DFT results

- B20 RuSi, +1.5% (001) biaxial strain, out-of-plane dimension fixed: PBEsol lowest zone-center optical phonon frequency (negative if imaginary) 159.2 cm⁻¹
- tetragonal SrAl2ZrO6 (P4/mmm): rigid-ion Morse (force field) lowest zone-center optical phonon frequency (negative if imaginary) -139.5 cm⁻¹
- cubic TiSi3Ge4 (P-43m): PBE lowest zone-center optical phonon frequency (negative if imaginary) 74.46 cm⁻¹
- TaWC (P3m1): r2SCAN lowest zone-center optical phonon frequency (negative if imaginary) 137.8 cm⁻¹
- WSe2, nanosheet, in-plane strain: +4%, biaxial: GFN1-xTB (tight binding) lowest zone-center optical phonon frequency (negative if imaginary) 171.6 cm⁻¹
- rhombohedral SnCdSSe (R3m), lattice fixed to that of SnGeSSe: LDA lowest zone-center optical phonon frequency (negative if imaginary) 79.47 cm⁻¹
- monoclinic NbSiC2 (Pm): PET-OMAD-S (machine-learned potential) lowest zone-center optical phonon frequency (negative if imaginary) 74.85 cm⁻¹
- monoclinic Ru3CoNi4 (P2/m): SevenNet-l3i5 (machine-learned potential) lowest zone-center optical phonon frequency (negative if imaginary) 50.33 cm⁻¹
- tetragonal VZn2Al (P4/mmm), (100)-plane biaxial strain: -2%: LDA lowest zone-center optical phonon frequency (negative if imaginary) 176.7 cm⁻¹
- InGa2As3 (Imm2), +4.5% uniaxial strain along [001], other dimensions held: PBE lowest zone-center optical phonon frequency (negative if imaginary) 59.85 cm⁻¹
- orthorhombic NaCaAsO4 (Pnma), (001)-plane biaxial strain: +1.5%: PET-OMat-S (machine-learned potential) lowest zone-center optical phonon frequency (negative if imaginary) 76.47 cm⁻¹
- Cs3Sr (Pm-3m): PBEsol lowest zone-center optical phonon frequency (negative if imaginary) 32.38 cm⁻¹
- orthorhombic Ti2N2O (Cmc21): SevenNet-0 (machine-learned potential) lowest zone-center optical phonon frequency (negative if imaginary) 121.5 cm⁻¹
- trigonal ordered GaAs0.5Sb0.5 (P3m1): PET-MAD-S 1.6 (machine-learned potential) lowest zone-center optical phonon frequency (negative if imaginary) 56.30 cm⁻¹
- trigonal BaGeCO (P3m1): MACE-MPA-0+D3(BJ) (machine-learned potential) lowest zone-center optical phonon frequency (negative if imaginary) 81.89 cm⁻¹
- orthorhombic SrCu2O3 (Cmmm): PBEsol lowest zone-center optical phonon frequency (negative if imaginary) 104.1 cm⁻¹
- B1 CaSe, uniaxial strain ∥ [111]: +1.2%: PBEsol lowest zone-center optical phonon frequency (negative if imaginary) 179.1 cm⁻¹, relative permittivity εr (electronic contribution, averaged over directions) 5.828, static refractive index n(0) averaged over directions 2.414, linear birefringence (e-ray index minus o-ray index) 0.005 [observed: unstrained CaSe (Fm-3m): refractive index 2.245 (at 656 nm); unstrained CaSe (rock-salt, Fm-3m): electronic permittivity 5.04]
- tetragonal MoNi (P4/mmm), +1.6% (001) biaxial strain, out-of-plane dimension fixed: r2SCAN lowest zone-center optical phonon frequency (negative if imaginary) 170.8 cm⁻¹
- trigonal LaScO3 (P3m1): PBE lowest zone-center optical phonon frequency (negative if imaginary) 124.5 cm⁻¹, relative permittivity εr (electronic contribution, averaged over directions) 4.950, static refractive index n(0) averaged over directions 2.225, linear birefringence (e-ray index minus o-ray index) -0.054 [observed: LaScO3 (Pnma): refractive index 2.11 (film, ellipsometry at 400 nm)]
- tetragonal AgInCr2O8 (I-4): MACE-MPA-0 (machine-learned potential) lowest zone-center optical phonon frequency (negative if imaginary) -60.86 cm⁻¹
- tetragonal GeAs2S2Te2 (I-4m2): PET-OMat-S (machine-learned potential) lowest zone-center optical phonon frequency (negative if imaginary) -223.5 cm⁻¹
- monoclinic ordered K0.5Na0.5HS (Pm): PBE lowest zone-center optical phonon frequency (negative if imaginary) 46.44 cm⁻¹, relative permittivity εr (electronic contribution, averaged over directions) 2.953, static refractive index n(0) averaged over directions 1.718
- Ge5C3 (P-43m), +1% uniaxial strain along [001]: PET-OMat-S (machine-learned potential) lowest zone-center optical phonon frequency (negative if imaginary) 137.0 cm⁻¹
- orthorhombic ordered InSb0.8As0.2 (Imm2): PET-MAD-S 1.6 (machine-learned potential) lowest zone-center optical phonon frequency (negative if imaginary) 37.47 cm⁻¹